Computed values

Mg5SSe4 (No. 71), +3.6% uniaxial strain along [010]
functional: B1WC
calculated E_g: 2.7 eV

α-NSe, at 0.5 GPa
functional: HSE12s
calculated E_g: 2.7 eV

YTi2N3 (I4/mmm)
functional: r2SCAN+SOC
calculated E_g: 0.0 eV

Mg2SiO4 (Fd-3m), +3% biaxial strain in the (110) plane, other dimensions held
functional: HSE06
calculated E_g: 6.2 eV
lab value: unstrained Mg2SiO4 (forsterite, Pnma): optical gap = 7.5 eV (single crystal, onset of absorption, possibly excitonic, band gap may be higher, optical transmission)

Ti6N2O (No. 162)
functional: HSE06
calculated E_g: 0.0 eV

InBa5 (No. 123)
functional: LDA
calculated E_g: 0.0 eV

CoSnF6 (R-3)
functional: HSE06
calculated E_g: 4.1 eV

Ni2SrF6 (No. 162)
functional: HSE06
calculated E_g: 6.3 eV

VYSe4 (No. 141)
functional: vdW-DF-cx
calculated E_g: 0.3 eV

MgSr2Te3 (No. 164)
functional: LDA
calculated E_g: 1.4 eV

Sn5CaTe6 (No. 12)
functional: HSE06
calculated E_g: 0.6 eV

La2SrO2F4 (No. 139)
functional: r²SCAN
calculated E_g: 3.4 eV

L12 Pt3Cr (No. 221), -1.5% biaxial strain in the (001) plane
functional: r²SCAN
calculated E_g: 0.0 eV

TaZr3Si4 (No. 6)
functional: r2SCAN-L
calculated E_g: 0.0 eV

NbAs (niobium arsenide) (No. 109), -1.2% biaxial strain in the (100) plane
functional: SOGGA11
calculated E_g: 0.0 eV
lab value: unstrained NbAs (I41md): band gap = 0 eV (metallic, no gap)

PdCaBa (No. 11)
functional: HISS
calculated E_g: 0.0 eV

GaCuAu (No. 156)
functional: HSE06
calculated E_g: 0.0 eV

Sc2SeP (No. 166)
functional: HISS
calculated E_g: 0.0 eV

chalcopyrite magnesium germanium phosphide
functional: evGW0@r2SCAN
calculated E_g: 2.1 eV
lab value: MgGeP2 (sphalerite, F-43m): band gap = 2.0 eV

CaNi4O8 (R-3m), -1.5% uniaxial strain along [0001]
functional: r²SCAN
remark: doubtful: the gap is so narrow that the bands may be crossed or inverted
calculated E_g: 0.1 eV

Mg2CdHgS2Se2 (Pmm2), -1.5% biaxial strain in the (010) plane
functional: HSE06
calculated E_g: 2.0 eV

Na3Ag2AuC6 (C2/m)
functional: GW (G0W0 from PBE)
calculated E_g: 2.4 eV

TiZr2S3Se3 (P3m1)
functional: GW (G0W0 from r2SCAN)
calculated E_g: 1.1 eV

Ag2GeTe2S (No. 36)
functional: r2SCAN+rVV10
calculated E_g: 0.2 eV